Computed values

Q: What does BEEF-vdW give for trigonal GeP (space group P3̄m1) (remark: doubtful: it relaxed to a cell whose proportions differ from the given one's by over 8%)?
A: The volume per atom is 24.1 Å^3/atom.
As measured, GeP (C2/m) has a volume of 20.75 Å³/atom (90 K, diffraction).

Q: What does PBEsol+SOC give for U2RuGa8 (space group P4/mmm) (+2.4% uniaxial strain along [001]) (remark: not the ground state; doubtful)?
A: The net spin moment is 0.22 Bohr magnetons per atom.

Q: What does PBEsol give for monoclinic AgCu₈ (space group C2/m)?
A: The volume per atom is 12.0 Å^3/atom.

Q: What does MACE-MPA-0 (machine-learned potential) give for tetragonal In₃Ga₂P₅ (space group I4̄m2)?
A: The volume per atom is 24.3 Å^3/atom.

Task: estimate the LDA result for Pd4Ag5 (space group C2/m) (remark: doubtful: it includes the strain energy of another functional's geometry).
Answer: formation enthalpy -0.02 eV atom⁻¹

Q: What does SOGGA give for orthorhombic Zr₃TiSe₈ (space group Cmmm) (uniaxial strain ∥ [010]: -1.5%)?
A: The volume per atom is 24.4 Å^3/atom.

Task: estimate the HSE06 result for hexagonal Sc₅Ge₃ (space group P6₃/mcm) (-3% biaxial strain parallel to (0001)).
Answer: theoretical energy band gap 0.00 eV

Task: estimate the TM result for monoclinic HfPtSnS₆ (space group Cm) (remark: doubtful: it includes the strain energy of another functional's geometry).
Answer: formation enthalpy -0.86 eV atom⁻¹

Q: What does r2SCAN give for orthorhombic Sr₃Zn₂Sn₂ (space group Immm) (-1.5% biaxial strain parallel to (001))?
A: The volume per atom is 30.4 Å^3/atom.

Task: estimate the r2SCAN result for orthorhombic IrIn₂ (space group Fddd) (uniaxial strain ∥ [100]: -2.25%).
Answer: average transverse strain 0.783 %

Q: What does PET-OMAD-S+D3(BJ) (machine-learned potential) give for monoclinic Bi₄SeSTe₄ (space group Pm)?
A: The volume per atom is 29.5 Å^3/atom.

Q: What does r2SCAN give for IrGe2 (space group C2/m)?
A: The unit-cell parameter a is 8.586 Å, the cell length b is 3.575 Å, the length of lattice vector c is 7.449 Å, the density is 11.36 g/cm^3, the average nearest-neighbor distance ⟨d_NN⟩ is 2.493 Å and the β (conventional cell) is 120.4 deg.

Task: estimate the r2SCAN result for trigonal Mo₄Al₂CN (space group P3̄1m) (constrained to the Ta₄Al₂CN lattice).
Answer: theoretical energy band gap 0.00 eV

Task: estimate the r2SCAN+D3(BJ) result for orthorhombic N₂O (space group Pnma) (under an applied pressure of 6 GPa) (remark: doubtful).
Answer: directional harmonic mean hole mass ⟨1/m_h*⟩⁻¹ 2.793 m₀

Q: What does PBEsol give for tetragonal BeZnTe₂ (space group P4̄m2) (+0.75% biaxial strain parallel to (001)) (remark: without LO-TO splitting)?
A: The highest Γ-point phonon frequency is 464 cm^-1.

Task: estimate the PBEsol result for B2 CuTi (space group Pm3̄m).
Answer: mean density of states in a window of roughly ±0.2 eV centred on E_F 0.897 states/eV per atom, mean carrier speed at the Fermi energy 2.848 10⁵ m/s, electron spin polarization in an energy window around E_F 0.69 %, arithmetic mean of the Voigt and Reuss shear moduli 42.82 GPa, E_Hill 116.7 GPa and c11 168.9 GPa
In experiments on CuTi (amorphous), the Young's modulus is 96.7 GPa (293 K).

Task: estimate the PET-OMat-S (machine-learned potential) result for Hf2CoPd9 (space group P4/mmm).
Answer: arithmetic mean of the Voigt and Reuss shear moduli 74.18 GPa, E_Hill 193.4 GPa, c11 232.4 GPa, c12 129.6 GPa, c13 132.7 GPa and c33 222.5 GPa

Task: estimate the HSE06 result for BiTlF6 (space group Fm-3m) (+2.4% uniaxial strain along [001]).
Answer: theoretical energy band gap 3.37 eV

Task: estimate the r2SCAN+rVV10+SOC result for NbW2S3Te2Se (space group Cm) (remark: doubtful: it includes the strain energy of another functional's geometry).
Answer: formation enthalpy -0.71 eV atom⁻¹

Q: What does HSE12s give for monoclinic In₂GaSb₃ (space group C2/m) (C2/m ordered phase)?
A: The mean density of states in a window of roughly ±0.4 eV centred on E_F is 0.510 states/eV per atom.

Task: estimate the PBEsol result for monoclinic Au₂GaSe₃ (space group Cc).
Answer: formation enthalpy -0.16 eV atom⁻¹

Q: What does PET-OMAD-S (machine-learned potential) give for Y3HfN4 (space group Cmmm)?
A: The wavenumber of the lowest-lying optical phonon at the Brillouin zone centre (negative if imaginary) is 118.6 cm^-1.

Task: estimate the r2SCAN+D3(BJ) result for monoclinic BiTaS₄ (space group P2/m).
Answer: volume per atom 23.4 Å^3/atom

Task: estimate the HSE06 result for BaZn2 (space group Imma).
Answer: volume per atom 27.0 Å^3/atom